Computed values

RhCuAl2 (P4/mmm); GGA-PBEsol; formation enthalpy: -0.66 eV atom⁻¹
TaRuIrCo (Pmmm), -1% biaxial strain in the (100) plane; r²SCAN; maximum distance from Ir to its first-shell neighbors: 2.696 Å; relative change in the (100) interplanar spacing: 1.087 %
InGaS2 (P-3m1); PET-OMAD-S+D3(BJ) (machine-learned potential); formation enthalpy: -0.63 eV atom⁻¹
ScZnInO4 (R3m), +3% biaxial strain in the (0001) plane; GGA-PBEsol; calculated smallest direct gap: 1.621 eV
CSi3O8 (P3m1); GGA-PBEsol; mean atomic volume: 15.2 Å³/atom
Y3Mn2Bi3O14 (R-3m); PBE+U; a-axis length: 7.673 Å; c lattice constant: 17.89 Å
BaAl2ZrO6 (R32); r2SCANh; calculated smallest direct gap: 4.393 eV
AsSi2TaO8 (I-4m2); GGA-PBE; mass density: 5.622 g/cm3; average nearest-neighbor distance ⟨dNN⟩: 1.721 Å; a-axis length: 6.591 Å; c lattice constant: 5.983 Å; mean bond length between the As site and its 8 nearest neighbours: 2.247 Å
ScLuO3 (P-3m1); RPBE (remark: doubtful: it includes the strain energy of another functional's geometry); formation enthalpy: -3.29 eV atom⁻¹
perovskite KNiF3, +1.6% biaxial strain in the (001) plane; r²SCAN (remark: doubtful; without LO-TO splitting); highest optical phonon frequency at Γ: 500 cm^-1 [observed: unstrained KNiF3 (Pm-3m): highest zone-centre phonon = 448 cm⁻¹ (at room temperature, by infrared reflectivity)]
Cd4SSeTe2 (P3m1), -1.5% biaxial strain in the (0001) plane; r²SCAN; mean atomic volume: 30.5 Å³/atom
GeSSe, freestanding sheet; HSE; calculated smallest direct gap: 1.421 eV
TaWSe4, freestanding sheet; r²SCAN; density of states within about 0.2 eV of the Fermi energy: 0.485 states/eV per atom
MgAl (Imma); GGA-PBE; mass density: 2.198 g/cm3; average nearest-neighbor distance ⟨dNN⟩: 2.991 Å; a-axis length: 6.109 Å; b-axis lattice constant: 8.482 Å; c lattice constant: 5.982 Å
CaLaAlO4 (I4mm); PBE0@PBE; calculated smallest direct gap: 6.081 eV
SrV2O6 (Fm-3m), on the lattice of CaV2O6; r²SCAN; average nearest-neighbor distance ⟨dNN⟩: 1.937 Å; mean bond length between the Sr site and its 12 nearest neighbours: 2.619 Å